{"formula": "NbSnSe2Te2", "case": "sheet", "xc": "DFT-PBE", "average DOS within approximately ±0.2 eV of the Fermi level [states/eV per atom]": 0.438}
{"formula": "Mo2VReS8", "sg": "Pmm2", "xc": "r²SCAN+D3(BJ)", "average DOS within approximately ±0.4 eV of the Fermi level [states/eV per atom]": 0.387}
{"formula": "Au2Cu2InSn", "sg": "No. 107", "case": "shear strain of +2.25% between the [110] and [001] directions", "xc": "DFT-r2SCAN", "average nearest-neighbor distance ⟨d_NN⟩ [Å]": 2.687, "shortest Sn–X distance (X in the first shell) [Å]": 2.760, "maximum first-shell Sn–neighbour separation r_max [Å]": 2.972}
{"formula": "Sn2SSe3", "case": "nanosheet", "xc": "rev-vdW-DF2", "directionally averaged hole effective mass (harmonic mean) [m_0]": 0.408}
{"formula": "Ti3W2Si3", "sg": "No. 193", "xc": "DFT-PBEsol", "mean atomic volume [Å³ per atom]": 15}
{"formula": "HfZr2TiO8", "sg": "No. 35", "xc": "GW (G0W0 from PBEsol)", "computed bandgap [eV]": 4.3}
{"formula": "GeYGa3Te7", "sg": "No. 156", "xc": "r²SCAN+rVV10", "mean atomic volume [Å³ per atom]": 29}
{"formula": "1T-HfSe2", "sg": "P-3m1", "case": "-1.5% biaxial strain in the (0001) plane, other dimensions held", "xc": "DFT (LDA)", "total energy per atom referenced to zero strain [meV per atom]": 5.521, "mean in-plane stress σ_∥ (positive = tensile) [GPa]": -2.099}
{"formula": "PdAuSn8", "sg": "No. 21", "xc": "DFT-PBE", "mean atomic volume [Å³ per atom]": 26}
{"formula": "VNiSi", "sg": "No. 216", "xc": "DFT-r2SCAN", "total magnetic moment per atom [Bohr magnetons per atom]": 0.3}
{"formula": "Hf2Ge2PI", "sg": "No. 99", "case": "in the unit cell of Hf2Si2PI", "xc": "PET-OMat-S (machine-learned potential)", "compression modulus [GPa]": 94}
{"formula": "YPb3", "sg": "No. 221", "xc": "DFT-PBE", "remark": "doubtful: the k-mesh, or the interpolation on it, may be too coarse", "average DOS within approximately ±0.2 eV of the Fermi level [states/eV per atom]": 0.529, "average band velocity magnitude at E_F [10⁵ m/s]": 5.965}
{"formula": "CdI2-type SnSe2", "lab value": "volume 25.73 Å³/atom (diffraction)", "xc": "r²SCAN+rVV10", "mean atomic volume [Å³ per atom]": 26}
{"formula": "In2SeS", "sg": "No. 156", "case": "pressure: 3 GPa", "xc": "PBE0@PBE", "computed bandgap [eV]": 2.0}
{"formula": "Al2GaNSb2", "sg": "No. 156", "xc": "DFT-PBE", "remark": "doubtful: the cell isn't fully relaxed", "average DOS within approximately ±0.2 eV of the Fermi level [states/eV per atom]": 0.243}
{"formula": "Ti3Nb2N5", "sg": "No. 166", "xc": "PET-OMat-S (machine-learned potential)", "mean atomic volume [Å³ per atom]": 10}
{"formula": "GeSi13", "sg": "No. 160", "case": "-1% (0001) biaxial strain", "xc": "optB88-vdW", "directionally averaged hole effective mass (harmonic mean) [m_0]": 0.234}
{"formula": "PbSn4SeTe4", "sg": "No. 139", "case": "+2% (001) biaxial strain", "xc": "MACE-MPA-0 (machine-learned potential)", "mean atomic volume [Å³ per atom]": 33}
{"formula": "NbAs", "sg": "No. 225", "lab value": "NbAs (I41md): volume 17.39 Å³/atom (diffraction)", "xc": "DFT (LDA)", "mean atomic volume [Å³ per atom]": 17}
{"formula": "perovskite KZnF3", "sg": "Pm-3m", "case": "-2.25% uniaxial strain along [001]", "xc": "DFT-PBE", "remark": "doubtful", "directionally averaged hole effective mass (harmonic mean) [m_0]": 1.133}
{"formula": "TaIrCo2", "sg": "No. 123", "xc": "PET-OMat-S (machine-learned potential)", "Voigt–Reuss–Hill shear modulus [GPa]": 154.9, "modulus of elasticity (Hill average) [GPa]": 387.1, "elastic stiffness constant C11 [GPa]": 417.5, "elastic stiffness constant C12 [GPa]": 224.0, "elastic stiffness constant C13 [GPa]": 163.2, "elastic stiffness constant C33 [GPa]": 390.9}
{"formula": "Ge2SeTe", "case": "sheet", "xc": "DFT (LDA)", "ionization potential (IP) [eV]": 4.3}
{"formula": "Sr2ZrTiO6", "sg": "No. 38", "xc": "DFT-PBE", "mean atomic volume [Å³ per atom]": 13}
{"formula": "GaAl2", "sg": "P-3m1", "case": "-2.4% biaxial strain in the (0001) plane", "xc": "DFT-r2SCAN", "remark": "doubtful: the k-mesh, or the interpolation on it, may be too coarse", "mean in-plane stress σ_∥ (positive = tensile) [GPa]": -4.557}
{"formula": "Na2MoO4", "sg": "No. 227", "case": "ε_[001] = +1%, uniaxial", "lab value": "unstrained Na2MoO4 (Fd-3m): optical gap 4.57 eV (absorption edge from [F(R)hv]^2 plot, UV-Vis diffuse reflectance)", "xc": "HSE06@PBE", "computed bandgap [eV]": 6.3}
{"formula": "Ag2MnC2O6", "sg": "No. 14", "xc": "PBE+U", "computed lowest unoccupied minus highest occupied band energy on the Brillouin-zone sampling grid (can exceed the band gap, 0 if smaller than 0.1 eV) [eV]": 1.85}
{"formula": "CSi5", "sg": "No. 119", "xc": "PET-OMat-S (machine-learned potential)", "Voigt–Reuss–Hill shear modulus [GPa]": 67.10, "modulus of elasticity (Hill average) [GPa]": 166.9, "elastic stiffness constant C11 [GPa]": 194.8, "elastic stiffness constant C12 [GPa]": 50.84, "elastic stiffness constant C13 [GPa]": 75.18, "elastic stiffness constant C33 [GPa]": 185.9}
{"formula": "Ga3AlP3As", "sg": "No. 8", "case": "-1.5% (001) biaxial strain", "xc": "DFT-PBE", "maximum first-shell P–neighbour separation r_max [Å]": 2.397, "strain along the (001) plane normal [%]": 1.062}
{"formula": "Ag12Sn3Sb", "sg": "No. 25", "case": "ε_[100] = -4.5%, uniaxial", "xc": "DFT-r2SCAN", "average DOS within approximately ±0.4 eV of the Fermi level [states/eV per atom]": 0.246, "total energy per atom referenced to zero strain [meV per atom]": 10.59, "uniaxial stress (tension positive) [GPa]": -4.166}
{"formula": "SnZn2Se3", "sg": "Immm", "xc": "DFT (LDA)", "mean atomic volume [Å³ per atom]": 21}
{"formula": "Sn2GeSi7", "sg": "No. 44", "case": "shear strain of +4.5% between the [001] and [100] directions", "xc": "DFT-PBEsol", "total energy per atom referenced to zero strain [meV per atom]": 8.046, "stress in shear [GPa]": 2.526}
{"formula": "In2GaAlN4", "sg": "No. 156", "case": "P3m1-type order, 30% pairs of dissimilar atoms", "xc": "DFT-PBEsol", "ΔE relative to the P3m1 ordered structure (20% unlike pairs) [meV per atom]": 2.740}